When Al₄CoMnRh₂ [I4mm] is calculated with SOGGA (remark: doubtful: it includes the strain energy of another functional's geometry), the energy of mixing from MnCo3Al4 and MnRh3Al4 in the P4/mmm structure is 16.90 meV/atom.
When HgSeTe₄Zn₄ [R3m] is calculated with DFT-PBEsol, the volume is 28.0 Å³/atom.
We ran PBEsol+SOC on a Re substitutional on Sb (next to 6 Se) in Sb₂Se₂Te [R3m] (12.5% Re) and found that its calculated gap between filled and empty levels is 0.000 eV.
When Co₇Pt₆ [R-3m] is calculated with MACE-MPA-0 (machine-learned potential), the elastic constant C44 is 34.74 GPa, the Poisson's ratio (Hill average) is 0.397, the longitudinal speed of sound in a polycrystal is 4.502 km/s, the transverse speed of sound in a polycrystal is 1.860 km/s and the elastic Debye temperature is 264.9 K.
We ran DFT (r2SCAN) on Hf3Zn2In [P4/mmm] and found that its elastic constant C33 is 146.1 GPa, its elastic constant C44 is 77.19 GPa, its Poisson's ratio (Hill average) is 0.314, its longitudinal speed of sound in a polycrystal is 3.929 km/s, its transverse speed of sound in a polycrystal is 2.046 km/s and its elastic Debye temperature is 255.8 K.
When a nanosheet of Sn₂Te₃ [Pnma] (1 layer) is calculated with hybrid DFT (HSE06), the electron affinity is 4.83 eV.
We ran PBEsol+SOC on MgFeAlO4 [Imma] and found that its largest spin moment on one atom is 3.914 μB and its largest orbital moment on one atom, in size is 0.018 μB.
When a (001)-oriented surface of monoclinic zinc diarsenide (3.9 Å film) is calculated with DFT (r2SCAN), the calculated band gap is 0.77 eV. Experiment gives bulk ZnAs2 (monoclinic, P21/c) a band gap of 1.05 eV (exciton optical spectroscopy).
When AtNaO₆Sr₂ [Fm-3m] is calculated with hybrid DFT (HSE06), the calculated band gap is 3.02 eV.
When a (010)-oriented surface of Cl₃CsPd [Ibam] (13.6 Å film) is calculated with hybrid DFT (HSE06), the calculated band gap is 3.25 eV.
When the (010) surface of HfAu5 [C2/m] (7.9 Å film) is calculated with DFT (LDA) (remark: doubtful), the density of states within about 0.2 eV of the Fermi level is 0.473 states/eV per atom.
We ran OFR2 on a neutral In-on-Nb antisite (site 2 of 2) in Nb4NiInC2 [P-6m2] (32-atom cell) and found that its density of states within about 0.4 eV of the Fermi level is 0.523 states/eV per atom.
When scrutinyite (plumbic oxide) is calculated with M06-SX, the calculated widest gap near the Fermi level is 0.558 eV and the calculated gap between filled and empty levels is 0.558 eV. As measured, PbO2 (β, P42/mnm) has an optical gap of 1.7 eV.
We ran DFT (r2SCAN) on a neutral B vacancy in YZrB4 [P6/mmm] (24-atom cell) and found that its density of states within about 0.4 eV of the Fermi level is 0.275 states/eV per atom.
When a (110)-oriented surface of GaInSb₂ [Pmc2₁] (3.9 Å film) is calculated with SCAN+rVV10 (remark: doubtful: it includes the strain energy of another functional's geometry), the surface energy is 0.47 J/m2.
We ran hybrid DFT (HSE06) on a neutral Mg self-interstitial in GaMg₁₄Sn [P-6m2] (32-atom cell, from the pure elements) (remark: doubtful: it includes the strain energy of another functional's geometry) and found that its defect formation energy is 1.51 eV.